Benchmark for MoRuP (Pnma)

Band gap: calculated: HSE06 0.00 eV; r2SCAN+rVV10 0.00 eV; r²SCAN 0.00 eV | lab: 0 eV (a metal, no gap)